Computed values

L10 PtCo (+2.4% axial strain in the [110] direction) was studied in r2SCAN+SOC, where its density of states within about 0.2 eV of the Fermi level equals 0.832 states/eV per atom, its largest spin moment on one atom equals 2.166 μB and its largest orbital moment on one atom, in size equals 0.068 μB. In experiments on PtCo (P4/mmm), the ordered moment is 1.7 μB (for Co, on a powder). PbCo<sub>2</sub>La<sub>2</sub>Si (P4mm, tetragonal) (same cell size and shape as La<sub>2</sub>Co<sub>2</sub>GeSi) was studied in DFT-PBEsol, where its density of states within about 0.2 eV of the Fermi level equals 0.698 states/eV per atom, its spin polarisation near the Fermi level equals 35.12 % and its largest spin moment on one atom equals 0.308 μB. Within DFT-PBEsol, AgEuSeF (P4/nmm, tetragonal) (+3% axial strain in the [110] direction) is found to have a density of states within about 0.2 eV of the Fermi level of 2.624 states/eV per atom, a spin polarisation near the Fermi level of 98.79 %, a largest spin moment on one atom of 6.719 μB, an energy relative to the unstrained cell of 3.773 meV/atom and a uniaxial stress, positive in tension of 2.029 GPa. Within DFT-r2SCAN, Rh<sub>5</sub>Ta<sub>3</sub> (Cmmm, orthorhombic) ((001) plane strained biaxially by +1.6%, remaining dimensions unchanged) is found to have a density of states within about 0.2 eV of the Fermi level of 0.704 states/eV per atom, an energy relative to the unstrained cell of 13.07 meV/atom and a mean in-plane stress, positive in tension of 8.337 GPa. Ru<sub>2</sub>LaSi<sub>2</sub>N (I4/mmm, tetragonal) (+3% uniaxial deformation along [110], cell otherwise fixed) was studied in DFT-HSE06, where its density of states within about 0.2 eV of the Fermi level equals 0.126 states/eV per atom, its energy relative to the unstrained cell equals 12.55 meV/atom and its uniaxial stress, positive in tension equals 8.149 GPa. Within DFT-HSE06, ZnNaK<sub>2</sub>F<sub>6</sub> (Fm-3m, cubic) (remark: doubtful: the average over energy may be far from the value at the Fermi level itself, and can even change the other way) is found to have a density of states within about 0.2 eV of the Fermi level of 0.792 states/eV per atom. GaCuAgSc (F-43m, cubic) was studied in DFT-HSE06, where its density of states within about 0.2 eV of the Fermi level equals 0.276 states/eV per atom, its mean Fermi velocity equals 7.520 10⁵ m/s, its shear modulus (Hill average) equals 28.29 GPa, its Young's modulus (Hill average) equals 77.65 GPa, its elastic constant C11 equals 116.7 GPa and its elastic constant C12 equals 93.89 GPa. LaPdSi (P-6m2) (+2.4% uniaxial strain along [1-100], other dimensions held) was studied in r2SCAN-L, where its density of states within about 0.2 eV of the Fermi level equals 0.802 states/eV per atom, its mean Fermi velocity equals 3.580 10⁵ m/s, its energy relative to the unstrained cell equals 4.554 meV/atom and its uniaxial stress, positive in tension equals 3.272 GPa. Within optB88-vdW, Pd<sub>2</sub>Ba<sub>2</sub>SiGe<sub>5</sub> (Amm2, orthorhombic) is found to have a density of states within about 0.2 eV of the Fermi level of 0.384 states/eV per atom. In<sub>2</sub>Se (C2/m, monoclinic) (same cell size and shape as In<sub>2</sub>Te) was studied in DFT-HSE06, where its density of states within about 0.2 eV of the Fermi level equals 0.127 states/eV per atom. TiSc<sub>2</sub>C<sub>2</sub> (C2/c, monoclinic) was studied in DFT-r2SCAN, where its density of states within about 0.2 eV of the Fermi level equals 0.470 states/eV per atom. Within HISS, NbAsS (Immm) (remark: doubtful: it relaxed to a cell whose proportions differ from the given one's by over 8%) is found to have a density of states within about 0.2 eV of the Fermi level of 0.102 states/eV per atom. Within MS2, Cu<sub>6</sub>WTi<sub>2</sub> (P6/mmm, hexagonal) is found to have a density of states within about 0.2 eV of the Fermi level of 0.369 states/eV per atom. Within DFT-HSE06, FeSi<sub>2</sub> (P4/mmm, tetragonal) (+2% uniaxial deformation along [001], cell otherwise fixed) is found to have a density of states within about 0.2 eV of the Fermi level of 0.302 states/eV per atom, a mean Fermi velocity of 3.024 10⁵ m/s, an energy relative to the unstrained cell of 7.432 meV/atom and a uniaxial stress, positive in tension of 9.888 GPa. Within LDA (VWN), Pt<sub>2</sub>TiS<sub>2</sub>Se<sub>4</sub> (P3m1, trigonal) ((0001) biaxial strain, ε = -1.5%) is found to have a density of states within about 0.2 eV of the Fermi level of 0.206 states/eV per atom. NbHf<sub>3</sub>C<sub>4</sub> (Pm-3m, cubic) (same cell size and shape as Hf<sub>3</sub>ZrC<sub>4</sub>) was studied in DFT (LDA), where its density of states within about 0.2 eV of the Fermi level equals 0.206 states/eV per atom. Within optB88-vdW, Ti<sub>5</sub>Mg (P-6m2, hexagonal) (at a pressure of 5 GPa) is found to have a density of states within about 0.2 eV of the Fermi level of 1.015 states/eV per atom. Within vdW-DF-cx, MgCd3 (Pm-3m) (on the lattice of MgIn3) is found to have a density of states within about 0.2 eV of the Fermi level of 0.407 states/eV per atom and a mean Fermi velocity of 12.51 10⁵ m/s. trigonal Zr2SSeTe2 (P3m1, no. 156) (cell parameters taken from Mo2SSeTe2) was studied in DFT-PBEsol, where its density of states within about 0.2 eV of the Fermi level equals 0.821 states/eV per atom. Within DFT-HSE06, PdCoNbSi<sub>2</sub> (I-4m2, tetragonal) is found to have a density of states within about 0.2 eV of the Fermi level of 0.161 states/eV per atom, a spin polarisation near the Fermi level of -11.27 % and a largest spin moment on one atom of 1.680 μB. PtPdNb (Imm2, orthorhombic) (same cell size and shape as NbCoPd) was studied in WC, where its density of states within about 0.2 eV of the Fermi level equals 0.589 states/eV per atom and its mean Fermi velocity equals 4.248 10⁵ m/s. Within MVS, YScC (P2/m) (+2.4% uniaxial strain along [010]) is found to have a density of states within about 0.2 eV of the Fermi level of 0.603 states/eV per atom. CoB (Cmcm, orthorhombic) was studied in DFT-PBEsol, where its density of states within about 0.2 eV of the Fermi level equals 0.350 states/eV per atom and its mean Fermi velocity equals 3.229 10⁵ m/s. Sr2Ir3Ag (R-3m) was studied in DFT-HSE06, where its density of states within about 0.2 eV of the Fermi level equals 0.737 states/eV per atom. SnCdS<sub>2</sub> (P4/mmm, tetragonal) was studied in HSEsol, where its density of states within about 0.2 eV of the Fermi level equals 0.139 states/eV per atom. Ta<sub>2</sub>SiP (P4mm, tetragonal) was studied in AM05, where its density of states within about 0.2 eV of the Fermi level equals 0.479 states/eV per atom and its mean Fermi velocity equals 4.364 10⁵ m/s. Mo3Ir (Pm-3n) (+1% uniaxial strain along [111]) was studied in mBEEF, where its density of states within about 0.2 eV of the Fermi level equals 1.027 states/eV per atom, its energy relative to the unstrained cell equals 1.158 meV/atom and its uniaxial stress, positive in tension equals 2.643 GPa. Within PBEsol+SOC, Mn<sub>2</sub>Ge (P6<sub>3</sub>/mmc, hexagonal) is found to have a density of states within about 0.2 eV of the Fermi level of 0.918 states/eV per atom, a largest spin moment on one atom of 2.699 μB and a largest orbital moment on one atom, in size of 0.021 μB. Al<sub>2</sub>Sc<sub>6</sub>O (Fm-3m, cubic) was studied in TM, where its density of states within about 0.2 eV of the Fermi level equals 1.038 states/eV per atom. Ga<sub>2</sub>RhMg<sub>3</sub> (Immm, orthorhombic) (+2% axial strain in the [100] direction) was studied in mTASK, where its density of states within about 0.2 eV of the Fermi level equals 0.396 states/eV per atom. Within rev-vdW-DF2, Ti2AlC (R3m) is found to have a density of states within about 0.2 eV of the Fermi level of 0.361 states/eV per atom, a mean Fermi velocity of 4.038 10⁵ m/s and an energy relative to the P63/mmc structure of 24.27 meV/atom. Zn<sub>2</sub>Zr<sub>3</sub>La<sub>2</sub> (R3m, rhombohedral) was studied in DFT-HSE06, where its density of states within about 0.2 eV of the Fermi level equals 0.565 states/eV per atom.